DFT results

GaAl2N3 [Imm2], -1% biaxial strain in the (001) plane / PBEsol / volume per atom 10.7 Å3/atom
Mg3Cd2HgS6 [P3m1] / r²SCAN+SOC / volume per atom 24.1 Å3/atom
AlB₃P₂Sb₂ [Cmm2] / LAK / volume per atom 17.5 Å3/atom
Al₂GeS [I4̄2d], -1.5% (110) biaxial strain / SevenNet-l3i5 (machine-learned potential) / volume per atom 22.5 Å3/atom
Sr₂CuO₃ [Immm], under uniaxial strain of +1% in the [001] direction / PET-MAD-S 1.6 (machine-learned potential) / volume per atom 14.5 Å3/atom; vs experiment: unstrained Sr2CuO3 (Immm): volume = 14.54 Å³/atom (diffraction)
Cd₆Te₅Se [Cm], +2.25% (010) biaxial strain / PBEsol / volume per atom 33.9 Å3/atom
InAlO₃ [R3m], at 3 GPa / PET-OMat-S (machine-learned potential) / volume per atom 11.1 Å3/atom
CuGaI₄ [I4̄] / r2SCAN / volume per atom 37.8 Å3/atom; vs experiment: volume = 35.91 Å³/atom (diffraction)
CuGa₃Sb₂Te₂ [P4̄m2] / HSE06 / volume per atom 28.3 Å3/atom
La₂Pd₂PBiO₂ [P4mm], at 5 GPa / PBEsol / volume per atom 18.0 Å3/atom
zinc blende BP [F4̄3m], under uniaxial strain of -1% in the [110] direction / optPBE-vdW / volume per atom 11.8 Å3/atom; vs experiment: unstrained BP (F-43m): volume = 11.77 Å³/atom (diffraction)
Ge₂NiF₆ [P3̄] / r²SCAN+rVV10 / volume per atom 13.5 Å3/atom
TaPt2SSe5 [P3m1], at 2 GPa / HSE06+D3(BJ) / volume per atom 19.0 Å3/atom
SrNiSi [P4/nmm] / TPSS / volume per atom 23.2 Å3/atom
CaCdBi [I4/mmm] / PBEsol / volume per atom 27.4 Å3/atom
TiCu₂Ga [F4̄3m] / r2SCAN / volume per atom 13.4 Å3/atom
HfSnPt₂Se₈ [P2/m] / optB88-vdW / volume per atom 24.4 Å3/atom
Pd2CuZn [P-1] / PET-MAD-S 1.6 (machine-learned potential) / volume per atom 13.7 Å3/atom
CsLiMgO₂ [C2/m] / r²SCAN+rVV10 / volume per atom 15.0 Å3/atom
Dion–Jacobson phase CsSr₂Nb₃O₁₀ / r2SCAN / volume per atom 15.0 Å3/atom; vs experiment: volume = 14.71 Å³/atom (diffraction)
CoAl2 [Fm-3m] / GAM / volume per atom 14.8 Å3/atom
Re₃S₅Te [Cm] / rVV10 / volume per atom 19.4 Å3/atom
Ag₂CdSnS₄ [Pm] / PBEsol / volume per atom 23.9 Å3/atom
IrPt3 [Pmmm] / r²SCAN+SOC / volume per atom 15.0 Å3/atom
Ca₂ZnWO₆ [I4/m] / r2SCAN / volume per atom 11.7 Å3/atom
TaNiSi [F4̄3m] / HISS / volume per atom 14.6 Å3/atom
SiO₂ [Pnma] / PET-OMat-S (machine-learned potential) / volume per atom 12.0 Å3/atom; vs experiment: SiO2 (P3221): volume = 12.56 Å³/atom (298 K, diffraction)
ordered Ti₀.₇₅Zr₀.₂₅C [P6̄m2] / PET-MAD-S 1.6 (machine-learned potential) / volume per atom 10.8 Å3/atom
W₅Ag [Cmmm] / r²SCAN+SOC / volume per atom 16.2 Å3/atom
BaMgCdGe₂ [F222] / r2SCAN / volume per atom 24.8 Å3/atom
KIF₂ [P6₃/mmc], -3% (101̄0) biaxial strain / WC / volume per atom 24.9 Å3/atom
Si4GeSn3 [P2] / r2SCAN / volume per atom 25.5 Å3/atom